{"compound": "SiGe", "space_group": "P-4m2", "system": "+2% uniaxial strain along [100]", "method": "DFT-LDA", "energy difference ΔE with respect to the unstrained lattice [meV per atom]": 3.706, "uniaxial stress (+ tensile, − compressive) [GPa]": 2.800}
{"compound": "cubic BiLaNi", "space_group": "F-43m, #216", "system": "under +2.4% shear between [001] and [110]", "method": "DFT-LDA", "remark": "without LO-TO splitting", "maximum zone-center phonon frequency (no LO-TO splitting) [cm^-1]": 150}
{"compound": "CuScS2", "space_group": "I-42d", "system": "+3.38% shear strain between [001] and [110]", "method": "GAM", "computed band gap [eV]": 1.3, "measured": "unstrained CuScS2 (P3m1): band gap 2.05 eV (powder, diffuse reflection spectroscopy)"}
{"compound": "orthorhombic Ir2RhTa3Zr6", "space_group": "Cmmm, #65", "system": "(100) biaxial strain, ε = +2.25%", "method": "DFT (PBEsol)", "remark": "without LO-TO splitting", "maximum zone-center phonon frequency (no LO-TO splitting) [cm^-1]": 210}
{"compound": "tetragonal Au2InPd", "space_group": "I4/mmm, #139", "method": "optB88-vdW", "computed band gap [eV]": 0.0}
{"compound": "cubic NbTi", "space_group": "Fd-3m, #227", "method": "GW (G0W0@PBE)", "computed band gap [eV]": 0.0}
{"compound": "hexagonal La2P2PdPt", "space_group": "P-6m2, #187", "system": "(0001) biaxial strain, ε = +2%", "method": "HSE06 hybrid DFT", "electronic density of states near the Fermi level (within about 0.2 eV) [states/eV per atom]": 0.160, "energy difference ΔE with respect to the unstrained lattice [meV per atom]": 11.07, "mean in-plane normal stress in the tension-positive convention [GPa]": 4.606}
{"compound": "triclinic Ag2GaInSSe3", "space_group": "P1, #1", "method": "DFT-LDA", "remark": "doubtful: the gap is so narrow that the bands may be crossed or inverted", "computed band gap [eV]": 0.1}
{"compound": "tetragonal Al3GaN2Sb2", "space_group": "P-4m2, #115", "method": "DFT (PBEsol)", "remark": "without LO-TO splitting", "maximum zone-center phonon frequency (no LO-TO splitting) [cm^-1]": 661}
{"compound": "tetragonal BaN4SrTi2", "space_group": "I-4, #82", "method": "WC", "computed band gap [eV]": 2.1}
{"compound": "tetragonal AgLaTe", "space_group": "P4/nmm, #129", "method": "r2SCAN meta-GGA", "volume [A^3/atom]": 30}
{"compound": "tetragonal O8PVY2", "space_group": "I-4m2, #119", "method": "r2SCAN meta-GGA", "volume [A^3/atom]": 13}